ScAlN2 (P3m1), neutral N vacancy (next to 1 Al and 3 Sc), 36-atom cell | PBEsol (remark: doubtful) | net spin moment of the cell 0.999 μB
α-quartz silicon dioxide (0001) surface (P3$_{2}$21, trigonal), 9.1-Å-thick slab | PBE | electron affinity 4.73 eV; vs experiment: SiO2 (amorphous): electron affinity = 0.9 eV (298 K)
SrMg2N2 (P-3m1) | PET-OMAD-S (machine-learned potential) | volume 14.2 Å³ per atom
CaAg4Bi2 (R-3m), neutral Ca-on-Bi antisite, 28-atom cell, from the pure elements | PET-MAD-S 1.6 (machine-learned potential) | formation energy 0.61 eV
PbSnO$_{2}$ (P4mm, tetragonal), isolated sheet, thickness of 3 layers | r2SCAN+rVV10 (remark: doubtful) | electron affinity 5.64 eV
3R-MoSSe (R3m), sheet, 4 layers | r²SCAN (remark: doubtful) | work function 5.95 eV
Ta2As3P (Cm), (010) surface, 5.0 Å film | r²SCAN | work function 4.53 eV
ordered TiCl$_{1.5}$Br$_{1.5}$, ruthenium on the titanium site in a sheet, on 1 of 8 sublattice sites | PBE (remark: doubtful) | work function 5.18 eV
Sc2MnAlC (P4/mmm) | PBEsol | density of states within about 0.4 eV of the Fermi level 0.435 states/eV per atom
Ga3AlAs2PSb (Pm) | PET-OMAD-S (machine-learned potential) | bulk modulus 63 GPa
CaWO$_{4}$ (calcium tungsten oxide) (I4$_{1}$/a, tetragonal), (001) face, 8.6-Å-thick slab | HSE06@PBE | ionization energy 8.84 eV
A15 V$_{3}$As | HSE06 | calculated band gap 0.00 eV; vs experiment: band gap = 0 eV (A15, a metal, no gap)
AgCrS$_{2}$ (silver chromium disulfide) (R3m, rhombohedral), -2% biaxial strain in the (0001) plane | PBEsol0 | calculated widest gap near the Fermi level 2.368 eV | calculated gap between filled and empty levels 2.368 eV | largest spin moment on one atom 2.745 μB; vs experiment: unstrained AgCrS2 (R3m): ordered moment = 2.66 μB (for Cr, 1.5 K, neutron powder diffraction)
AgCuNiSn, (110) film, about 9 Å thick, with Sb for the outermost Sn | PBEsol | work function 4.40 eV
PtNiSi$_{2}$ (Pmc2$_{1}$, orthorhombic), neutral vacancy on the nickel sublattice, 32-atom simulation cell, with respect to the elemental phases | PBEsol | formation energy 1.87 eV
GaAl$_{2}$As$_{3}$ (001) surface (Immm, orthorhombic), 5.6-Å-thick slab | LDA | density of states within about 0.2 eV of the Fermi level 0.629 states/eV per atom
ordered Cd$_{0.2}$Zn$_{0.8}$Se (Cm, monoclinic) | r2SCAN+rVV10 | volume 23.6 Å³ per atom
β-germanium(IV) nitride (0001) surface (P6$_{3}$/m, hexagonal), 6.2-Å-thick slab | PBEsol | mean distance to the nearest neighbour 1.783 Å | distance between the film's outermost nuclei 5.258 Å | shortest distance between two atoms 1.732 Å
NiMn (10$\bar{1}$0) surface (R$\bar{3}$m, rhombohedral), 6.3-Å-thick slab | r²SCAN (remark: doubtful) | surface energy 3.02 J/m²
ScTaC$_{2}$ (R$\bar{3}$m, rhombohedral) | RPBE | density of states within about 0.2 eV of the Fermi level 0.142 states/eV per atom
ordered TiSe$_{0.5}$S$_{0.5}$ (Pmm2, orthorhombic), +1.2% biaxial strain in the (010) plane ({11-20} of the parent hexagonal lattice) | LDA | lattice constant a 3.236 Å | lattice constant b 3.284 Å | lattice constant c 5.748 Å
ordered MoSe$_{0.5}$Te$_{1.5}$ (P2$_{1}$/m, monoclinic) | LDA | calculated smallest direct gap 0.857 eV
FeCoSi4 (R-3m), (11-20) surface, 7.6 Å film | PBE (remark: doubtful) | surface energy 1.61 J/m²
Ga$_{3}$SbAs$_{2}$ (11$\bar{2}$0) surface (P3m1, trigonal), 4.2-Å-thick slab | PBE+D3(BJ) | ionization energy 4.98 eV